Calculated properties

crystal	symmetry	case	experiment	theory	remark	heat of formation [eV per atom]
ordered Hg0.75Zn0.25S0.5Te0.5	P3m1	-	-	WC	-	-0.2
KRuO3	Pm-3m	-	-	LAK	doubtful: it includes the strain energy of another functional's geometry	-1.4
FeNiGe2	P6/mmm	1 + 1 superlattice	-	DFT-PBEsol	-	-0.2
MnPtNi6	P4/mmm	2 + 2 superlattice	-	hybrid DFT (HSE06)	doubtful: it includes the strain energy of another functional's geometry	-0.2
TiPtCuAu	I-4m2	-	-	RPA@PBEsol	doubtful: it includes the strain energy of another functional's geometry	-0.5
ordered TaAs0.5P0.5	Pmm2	superlattice with a 4 + 4 repeat	-	DFT (LDA)	doubtful: it includes the strain energy of another functional's geometry	-0.8
GdTi2Ir2	I4/mmm	-	-	MACE-MPA-0 (machine-learned potential)	-	-0.8
MnB2	P6/mmm	-	formation enthalpy -63.3 kJ/mol, or -0.2187 eV/atom (298 K, solution calorimetry)	DFT (r2SCAN)	not the ground state; doubtful	-0.3
CaRu2SiGe	I4mm	-	-	DFT-PBEsol	-	-0.6
ZrTiGaC	Pm	superlattice with a 2 + 2 repeat	-	DFT (r2SCAN)	-	-0.8
SbP5	Cm	-	-	DFT-PBEsol	-	0.1
LaFeO3	Pm-3m	-	LaFeO3 (Pnma): formation enthalpy -1351 kJ/mol (compiled experimental thermochemistry)	DFT-PBEsol	-	-2.5